Ga₃As₂Sb [P3m1] by DFT-r2SCAN (remark: without LO-TO splitting) → highest Γ-point phonon frequency 259 cm⁻¹
K5NI2 [P4/mmm] by DFT-r2SCAN (remark: doubtful: it includes the strain energy of another functional's geometry) → enthalpy of formation -0.65 eV/atom
CsRb2FeF5 [P4/mbm] by PBE+U → a-axis lattice constant 7.700 angstrom, unit cell dimension c 6.592 angstrom
Ta2WMoSe8 [Imm2] by rev-vdW-DF2 → mean density of states in a window of roughly ±0.4 eV centred on E_F 0.394 states/eV per atom
cubic lanthanum aluminum oxide, under biaxial strain of +2% in the (001) plane, other dimensions fixed by optB86b-vdW → lowest zone-center optical phonon frequency (negative if imaginary) 122.5 cm⁻¹
GaAl₂In₃Cu₆O₁₂ [P3̄1m], biaxially strained by -1% in the (0001) plane by PET-OMat-S (machine-learned potential) → mean atomic volume 12.2 Å3/atom
MgZnSe2 [P3m1] by vdW-DF-cx → enthalpy of formation -0.94 eV/atom
hcp osmium by DFT (LDA) → mean density of states in a window of roughly ±0.2 eV centred on E_F 0.585 states/eV per atom, mean Fermi velocity ⟨v_F⟩ 8.117 10⁵ m/s
Y₄LaMg₅ [P4/mmm], -1.5% uniaxial strain parallel to [100] by DFT-PBEsol → mean density of states in a window of roughly ±0.2 eV centred on E_F 1.216 states/eV per atom
TiSnS4 [Imma], +1% uniaxial strain along [100] by PET-OMAD-S (machine-learned potential) → mean atomic volume 21.2 Å3/atom
VTiSi2 [Cmmm] by MS2 → mean density of states in a window of roughly ±0.2 eV centred on E_F 0.591 states/eV per atom, mean Fermi velocity ⟨v_F⟩ 3.665 10⁵ m/s
AuCuO₂ [P3̄m1] by MACE-MPA-0 (machine-learned potential) → lowest zone-center optical phonon frequency (negative if imaginary) -50.93 cm⁻¹
Sc2Ga2AlN5 [R3m], on the lattice of Sc2In2AlN5 by DFT-PBEsol → orientationally averaged effective hole mass (harmonic average) 0.634 m_e
ordered Hf₀.₅Ti₀.₅O₂ [P2₁2₁2] by MACE-MPA-0+D3(BJ) (machine-learned potential) → structural energy difference relative to the P4/nbm form 5.030 meV atom⁻¹
ZrSiN₂O [Cc], same cell size and shape as GeSiN₂O by MACE-MPA-0 (machine-learned potential) (remark: without LO-TO splitting) → highest Γ-point phonon frequency 1125 cm⁻¹
rutile TiO2 [P42/mnm], +2.25% biaxial strain in the (001) plane, other dimensions held by MACE-MPA-0 (machine-learned potential) → strain energy per atom 12.87 meV atom⁻¹, ⟨σ_∥⟩ (tension positive) 8.003 GPa
MoNbAs₂ [P6̄m2] by DFT-PBEsol → a-axis lattice constant 3.167 angstrom, unit cell dimension c 7.521 angstrom, crystallographic density D_x 8.612 g cm⁻³, mean nearest-neighbour (NN) spacing 2.594 angstrom, minimum first-shell coordination distance d_min of As 2.565 angstrom, d_max from As to its first coordination shell 2.681 angstrom
VZrHfN₃ [P3m1], under biaxial strain of -2.4% in the (0001) plane, other dimensions fixed by revTPSS (remark: doubtful) → mean density of states in a window of roughly ±0.2 eV centred on E_F 0.463 states/eV per atom
PbTiSr₂O₆ [Fm3̄m] by RPBE → computed smallest valence-to-conduction band gap at the same k-point 2.133 eV
NiIBr, sheet, +4% biaxial strain in its plane by DFT-PBEsol (remark: doubtful) → EA 4.88 eV
MoCoBa₂O₆ [Fm3̄m] by LAK → mean atomic volume 13.5 Å3/atom [observed: volume = 13.22 Å³/atom (diffraction)]
ordered AlP₀.₆As₀.₄ [Imm2] by GFN1-xTB (tight binding) → mean atomic volume 21.5 Å3/atom
Pt₃TiSi₄ [Pm], biaxially strained by +1.5% in the (001) plane by DFT-PBE → mean atomic volume 15.8 Å3/atom
lithium zinc thiophosphate [I4̄], biaxially strained by -3% in the (001) plane by SevenNet-l3i5 (machine-learned potential) → strain energy per atom 3.603 meV atom⁻¹, ⟨σ_∥⟩ (tension positive) -0.864 GPa